DFT results

According to PBE, monoclinic RuCo₃Si₈ (space group No. 12) has a volume of 13.5 Å³/atom.

At the SevenNet-0 (machine-learned potential) level, monoclinic Sr₄RhTaO₈ (space group No. 12) shows a bulk modulus of 115 GPa.

At the vdW-DF2 level, Sn2Ge3Si3 (space group Cm) (+1% uniaxial strain along [100]) shows a density of states within about 0.2 eV of the Fermi level of 0.071 states/eV per atom, an energy relative to the unstrained cell of 0.833 meV/atom and a uniaxial stress, positive in tension of 0.914 GPa.

At the PBE level, orthorhombic NdHf₂Rh₃Co₂ (space group No. 55) shows an energy of formation of -0.42 eV/atom.

At the HSE06@PBE level, monoclinic LuNbP₂I₂ (space group No. 6) (biaxial ε_∥ = +4.5%, (100) plane) shows a calculated smallest direct gap of 1.855 eV.

According to PBE, tetragonal TiCo₂Ta (space group No. 123) (under +2.4% shear between [001] and [110]) has a density of states within about 0.4 eV of the Fermi level of 0.864 states/eV per atom and a largest spin moment on one atom of 0.971 μB.

At the PBE level, orthorhombic GeSiO₄ (space group No. 20) (under +2.4% shear between [010] and [100]) shows an energy relative to the unstrained cell of 0.697 meV/atom and a shear stress of 0.629 GPa.

At the PBEsol level, orthorhombic Ba₅In₄S₇Te₄ (space group No. 44) (biaxial ε_∥ = -1%, (001) plane) shows a volume of 30.4 Å³/atom. Experimentally, unstrained Ba5In4S7Te4 (Imm2) has a volume of 31.43 Å³/atom (293 K, diffraction).

At the PBE0 level, tetragonal ZnCdTe₂ (space group No. 115) (biaxial ε_∥ = +2.4%, (001) plane) shows a calculated smallest direct gap of 2.537 eV.

At the LDA level, YV2CoH6 (space group Amm2) shows an energy of formation of -0.31 eV/atom.

According to MS2, HgZnSe2 (space group P3m1) (-2% uniaxial strain along [0001]) has a calculated band gap of 0.20 eV.

According to PBEsol, hexagonal iron telluride (space group No. 194) (uniaxial strain ∥ [0001]: +1%) has a volume of 17.4 Å³/atom. As measured, unstrained FeTe (P63/mmc) has a volume of 17.67 Å³/atom (diffraction).

According to GFN1-xTB (tight binding), monoclinic Al₂PAs (space group No. 8) has a bulk modulus of 69 GPa.

According to PBEsol, hexagonal Sn₃C₂Ge (space group No. 186) has a volume of 19.5 Å³/atom.

According to LDA, tetragonal CdHgTe₂ (space group No. 123) (uniaxial strain ∥ [001]: +1.5%) has a volume of 26.6 Å³/atom.

At the PBEsol level, orthorhombic La₂YAl₃O₉ (space group No. 65) shows a lattice constant a of 5.293 Å, a lattice constant b of 15.86 Å, a lattice constant c of 3.739 Å, a density of 6.259 g/cm³, a mean distance to the nearest neighbour of 2.016 Å and a shortest distance from Y to its first shell of neighbours of 2.583 Å.

At the LAK level, alpha-Sr2VO4 (space group I4/mmm) shows a density of states within about 0.2 eV of the Fermi level of 0.271 states/eV per atom, a spin polarisation near the Fermi level of 98.48 % and a largest spin moment on one atom of 0.994 μB.

According to r2SCAN, CuTiO2 (space group R-3m) has a density of states within about 0.2 eV of the Fermi level of 0.562 states/eV per atom and a mean Fermi velocity of 2.999 10⁵ m/s.

According to MS2, NaGeN (space group P63mc) (remark: doubtful: it includes the strain energy of another functional's geometry) has an energy of formation of -0.22 eV/atom.

According to LDA, tetragonal Hf₃TiO₈ (space group No. 115) (remark: doubtful: it includes the strain energy of another functional's geometry) has an energy of formation of -3.75 eV/atom.

At the PBE+D3(BJ) level, trigonal HfAsI (space group No. 156) (biaxial ε_∥ = -2%, (0001) plane) shows a strain normal to the (0001) plane of 0.720 %.

According to PET-OMat-S (machine-learned potential), hcp zinc (space group No. 194) (remark: doubtful: it relaxed to a cell whose proportions differ from the given one's by over 8%) has a shear modulus (Hill average) of 17.17 GPa, a Young's modulus (Hill average) of 47.30 GPa, an elastic constant C11 of 105.6 GPa, an elastic constant C12 of 52.23 GPa, an elastic constant C13 of 61.92 GPa and an elastic constant C33 of 59.96 GPa. Experiment gives Zn (P63/mmc) a shear modulus of 36 GPa (hcp, polycrystal), a Young's modulus of 105 GPa (rolled), a C11 of 163.68 GPa (single crystal, 295 K), a C12 of 34.2 GPa (hcp, single crystal, 298 K), a C13 of 53 GPa (single crystal, 300 K) and a C33 of 61.8 GPa (hcp (Mg type), single crystal).

At the HSE06@PBE level, rhombohedral LaLuAl₂O₆ (space group No. 155) shows a calculated smallest direct gap of 7.238 eV.

According to PBEsol, rhombohedral HfTi₄Nb₂N₇ (space group No. 160) has a density of states within about 0.4 eV of the Fermi level of 0.411 states/eV per atom.

According to PBE0+D4, α-quartz SiO2 (space group P3221) (at 1.5 GPa) has a calculated smallest direct gap of 8.821 eV. As measured, SiO2 (P42/mnm) at ambient pressure has an optical gap of 8.75 eV (single crystal, 290 K, optical absorption threshold).

At the Stillinger-Weber (force field) level, a nanosheet of W₂SeTe₃ (uniaxially strained in-plane by +3%, normal to a shortest lattice vector) shows a lowest optical phonon at the zone centre (negative if imaginary) of 90.12 cm⁻¹.

At the PBEsol+D3(BJ) level, monoclinic CdMg₂ZnS₃Se (space group No. 8) (biaxial ε_∥ = +2.4%, (001) plane) shows a volume of 22.6 Å³/atom.

At the LAK level, hexagonal HfNbC₂ (space group No. 187) shows a density of states within about 0.2 eV of the Fermi level of 0.351 states/eV per atom.

At the WC level, rhombohedral AuMnC₂O₆ (space group No. 148) (P = 20 GPa) shows a net moment of 0.20 μB/atom.

At the SevenNet-0 (machine-learned potential) level, tetragonal Pb₂HfNbO₆ (space group No. 123) shows a lowest optical phonon at the zone centre (negative if imaginary) of -81.17 cm⁻¹.

At the PBE+U level, Ni3AlB6O15 (space group R3) shows an energy of formation of -2.31 eV/atom.

At the PBEsol level, Cs4GaPCl12 (space group R-3m) shows a hole mass (harmonic mean over directions) of 2.660 m_e.